DFT results

rhombohedral Al2Ga4InP7 (space group R3m), neutral Ga-on-P antisite (Ga_P) (site 4 of 7), 42-atom cell
functional: DFT-r2SCAN
average outward relaxation of the first-neighbor shell around the defect: 0.084 angstrom
largest atomic shift in the host crystal: 0.128 angstrom

cryolite-type ScNa3F6, (001) face, 8.1 Å film
functional: HISS
calculated minimum direct energy gap: 9.298 eV

rhombohedral PbCdO3 (space group R-3), (10-11) face, 9.3 Å film
functional: mBEEF
electron affinity χ: 6.11 eV

cubic Al16RhNi15 (space group Fm-3m)
functional: r2SCAN+rVV10
electronic density of states near the Fermi level (within about 0.4 eV): 0.422 states/eV per atom

CsLiFeS2 (space group Cmme), Br substituting for S, 1 in 12
functional: DFT-HSE06
remark: doubtful: the cells may be in different spin or electronic states, so their differences needn't come from the stated change
substitution energy: -0.11 eV

orthorhombic In7NP3As3 (space group Imm2), Ti incorporated on the In sublattice (Ti_In) (site 7 of 7), 1 in 14
functional: DFT-HSE06
remark: doubtful: a hybrid seldom loses a moment, so this one has probably kept a false state from its start
calculated widest band gap in the vicinity of the Fermi level: 0.358 eV
calculated energy gap between occupied and unoccupied states: 0.000 eV
total spin moment per cell: 0.000 μB
maximum atom-resolved spin moment: 0.000 μB

tetragonal ordered MgSe0.5Te0.5 (space group I-42d)
functional: HISS
calculated minimum direct energy gap: 3.624 eV

trigonal CuSc3Mg3Ge2 (space group P31m)
functional: r2SCAN-L
electronic density of states near the Fermi level (within about 0.4 eV): 0.461 states/eV per atom

monoclinic AgAs2 (space group P21/c)
functional: DFT-HSE06
calculated E_gap: 0.95 eV

BaSr3Ca2Tc2O12 (space group P-4)
functional: DFT-HSE06
remark: doubtful: it includes the strain energy of another functional's geometry
formation energy from the elements: -2.35 eV atom⁻¹

rhombohedral LuCsTe2 (space group R-3m), (11-20) face, 6.6 Å film
functional: DFT-HSE06
ionization potential: 4.24 eV

tetragonal SnCuPd (space group I4/mmm), neutral Sn-on-Cu antisite (Sn_Cu), 30-atom cell
functional: DFT-HSE06
electronic density of states near the Fermi level (within about 0.4 eV): 0.260 states/eV per atom

CoNiAl5 (space group Cm)
functional: DFT-PBEsol
a: 4.838 angstrom
lattice parameter b: 2.799 angstrom
unit cell dimension c: 14.36 angstrom
volumetric mass density: 4.340 g/cm³
mean nearest-neighbour distance: 2.485 angstrom
mean separation ⟨d⟩ between nickel and its 6 closest neighbors: 2.449 angstrom

monoclinic In2Cu2Sr2Se5S (space group Cm)
functional: PET-OMat-S (machine-learned potential)
transverse sound velocity v_t of the polycrystalline aggregate: 1.616 km/s
Debye temperature (elastic): 186.9 K

orthorhombic BiGa3Pt4Sr2 (space group C222)
functional: DFT-PBEsol
a: 6.303 angstrom
lattice parameter b: 6.328 angstrom
unit cell dimension c: 10.41 angstrom

tetragonal NiLaGe3 (space group I4mm)
functional: DFT (LDA)
average volume per atom: 17.9 Å³ per atom

WPt3Cu2 (space group P4/mmm), (110) surface, 7.8 Å film
functional: DFT-HSE06
electronic density of states near the Fermi level (within about 0.2 eV): 0.335 states/eV per atom

trigonal CoRu5 (space group P-3m1)
functional: DFT-HSE06
electronic density of states near the Fermi level (within about 0.4 eV): 0.629 states/eV per atom
spin polarization near the Fermi level: -2.35 %
maximum atom-resolved spin moment: 2.166 μB

orthorhombic Zn3Mg2S4Se (space group Imm2)
functional: DFT-r2SCAN
calculated E_gap: 2.84 eV

orthorhombic Al5As2P2Sb (space group Imm2)
functional: DFT-r2SCAN
longitudinal sound speed in the polycrystalline material: 6.347 km/s
transverse sound velocity v_t of the polycrystalline aggregate: 3.638 km/s
Debye temperature (elastic): 422.9 K

beta-tridymite SiO2 (space group P63/mmc)
functional: DFT-HSE06
calculated E_gap: 7.19 eV
experiment: SiO2 (amorphous, fused silica): band gap = 9.0 eV (298 K)

orthorhombic SnAg2SSe2 (space group Cmc21), (010) face, 10.9 Å film
functional: DFT-HSE06
mean nearest-neighbour distance: 2.498 angstrom
slab thickness between the outermost nuclei: 9.034 angstrom
minimum distance between any two atoms: 2.308 angstrom

hexagonal PbS (space group P63/mmc)
functional: MACE-MPA-0 (machine-learned potential)
B_0: 48 GPa
experiment: PbS (rocksalt (B1), Fm-3m): bulk modulus = 62.8 GPa

triclinic CuAg2AsO4 (space group P1), Hg incorporated on the Ag sublattice (Hg_Ag) (8-fold site), 1 in 10
functional: DFT-HSE06
remark: doubtful
calculated widest band gap in the vicinity of the Fermi level: 1.073 eV

tetragonal HfScAs (space group P4/nmm)
functional: DFT-PBEsol
electronic density of states near the Fermi level (within about 0.4 eV): 0.761 states/eV per atom

Co2AgCu (space group I4/mmm), (100) surface, 5.3 Å film
functional: DFT-PBEsol
maximum atom-resolved spin moment: 1.869 μB

Na2LiCa6N3Se3 (space group C2/m)
functional: AK13
m_e*: 0.61 m_0

tetragonal Cu8Ir (space group I4/mmm), neutral Ir-on-Cu antisite (Ir_Cu) (next to 11 Cu and 1 Ir), 27-atom cell, Ir-rich
functional: MACE-MPA-0 (machine-learned potential)
formation energy E_f: 0.51 eV

rhombohedral TaLi7O6 (space group R3)
functional: DFT-HSE06
calculated widest band gap in the vicinity of the Fermi level: 6.046 eV
calculated energy gap between occupied and unoccupied states: 6.046 eV

tetragonal CrMo2TaN2 (space group P4mm), Pb incorporated on the Ta sublattice (Pb_Ta), 1 in 4
functional: DFT-HSE06
remark: doubtful
maximum atom-resolved spin moment: 2.636 μB

tetragonal ScSrP (space group P4/nmm), Cl incorporated on the P sublattice (Cl_P), 1 in 8
functional: DFT-HSE06
substitution energy: 0.93 eV

layered LiMoO2 (space group R-3m)
functional: DFT-r2SCAN
a: 2.768 angstrom
unit cell dimension c: 16.07 angstrom
volumetric mass density: 6.300 g/cm³
mean nearest-neighbour distance: 2.069 angstrom
minimum distance between any two atoms: 2.052 angstrom
experiment: a = 2.866, c = 15.474 Å (neutron powder diffraction)